First-principles data

Compound & Symmetry & System & Functional & Remark & net magnetization [Bohr magnetons per atom] & experimental value \\
\hline
MgFe2B2 & I4/mmm, No. 139 & - & HSE06 hybrid DFT & not the ground state & 0.94 & - \\
Cr2SbTe6 & P-31m, No. 162 & - & HSE06 hybrid DFT & - & 0.52 & - \\
CaCr2S4 & P2/m, No. 10 & collinear up-up-down state & TASK & - & 0.29 & - \\
CrPt7 & I4/mmm & - & N12 & doubtful & 0.32 & - \\
La4MnPdN4 & Cmmm & - & DFT-LDA & - & 0.34 & - \\
VSn2Pt2S10 & P-3m1, No. 164 & - & r²SCAN+rVV10 & - & 0.07 & - \\
C10H14FeN4O12 & P-1 & at 2 GPa & TASK & - & 0.10 & - \\
CuFeBi & P4/nmm & -0.8% uniaxial strain along [001] & vdW-DF-C09 & - & 0.80 & - \\
Ni12AlAgCu2 & P-1, No. 2 & biaxially strained by +1.5% in the (010) plane & r2SCAN meta-GGA & - & 0.42 & - \\
ordered Cr4In0.5Ga0.5 & P4/m, No. 83 & sheared by +4.5% between the [110] and [001] axes & GGA-PBEsol & - & 0.00 & - \\
CrPt5 & P4/mmm & -0.5% biaxial strain in the (001) plane & WC & - & 0.07 & - \\
CoCu3Ni4 & P4/mmm, No. 123 & keeping the CoPt3Ni4 lattice & r2SCAN meta-GGA & - & 0.51 & - \\
Bi2RuAlO6 & R-3m, No. 166 & - & PBEsol+U & - & 0.10 & - \\
Hf2VS6 & R-3, No. 148 & biaxially strained by +3% in the (0001) plane & r²SCAN+D3(BJ) & - & 0.12 & - \\
MnFe3Pb4 & R3, No. 146 & - & GGA-PBEsol & - & 1.27 & - \\
Cs2NaFeClF5 & I4mm, No. 107 & - & r2SCAN meta-GGA & - & 0.50 & - \\
Co4N & Pm-3m & - & SCAN & - & 1.32 & - \\
CmPt2 & Fd-3m & -0.5% uniaxial strain along [111] & rVV10 & - & 2.32 & - \\
Mn4AlC2As & P-6m2, No. 187 & FM state & rVV10 & - & 0.85 & - \\
CrSeBr & C2/m, No. 12 & parallel (FM) spin order & r²SCAN+rVV10 & - & 1.00 & - \\
Tl2MnF6 & P-3m1 & - & GGA-PBEsol & - & 0.33 & - \\
cubic perovskite AgNiF3 & Pm-3m, No. 221 & - & r²SCAN0 & - & 0.00 & - \\
Cs2FeF6 & P-3m1, No. 164 & ferromagnetic (0001) sheets with alternating magnetization & GGA-PBEsol & - & 0.11 & - \\
YCo3 & R-3m & +2.4% uniaxial strain along [0001] & r2SCAN meta-GGA & - & 0.99 & unstrained YCo3 (R-3m): saturation moment per atom 0.38 μB (crystalline, average Co moment) \\
LuCu6N8 & Fm-3m, No. 225 & - & HSE06 hybrid DFT & - & 0.20 & - \\
Ba2MnZnO2SeS & P3m1, No. 156 & keeping the Sr2MnZnO2SeS lattice & SOGGA & - & 0.62 & - \\
USSe & Pnma, No. 62 & under uniaxial strain of +1% in the [100] direction & PBEsol+SOC & - & 0.52 & unstrained USSe (Pnma): saturation moment per atom 0.5 μB (magnetisation) \\
RbMnS2 & I-4m2 & - & SCAN+rVV10 & not the ground state & 1.00 & - \\
Co5Ni & Cmmm, No. 65 & under uniaxial strain of +0.8% in the [100] direction & HSEsol & - & 1.72 & - \\
C15 PuRh2 & - & - & r2SCAN meta-GGA & - & 1.58 & - \\
full-Heusler Cu2MnSn & - & parallel (FM) spin order & GGA-PBEsol & - & 0.94 & Cu2MnSn (Fm-3m): saturation moment per atom 1.02 μB (printed as average moment per Mn atom) \\
Sr2CoWO6 & I4/m & - & r2SCAN meta-GGA & - & 0.30 & - \\